Ti3ZrHf2N6 (C2/m)
functional: TM
volume: 10.6 Å³/atom

chalcopyrite CuBSe2
functional: DFT (LDA)
volume: 16.1 Å³/atom

Ca4TeSIBr (P2/m)
functional: optPBE-vdW
volume: 29.5 Å³/atom

MoCaBa2O6 (C2/m)
functional: SevenNet-0+D3(BJ) (machine-learned potential)
volume: 15.0 Å³/atom
experiment: MoCaBa2O6 (Fm-3m): volume 14.71 Å³/atom (diffraction)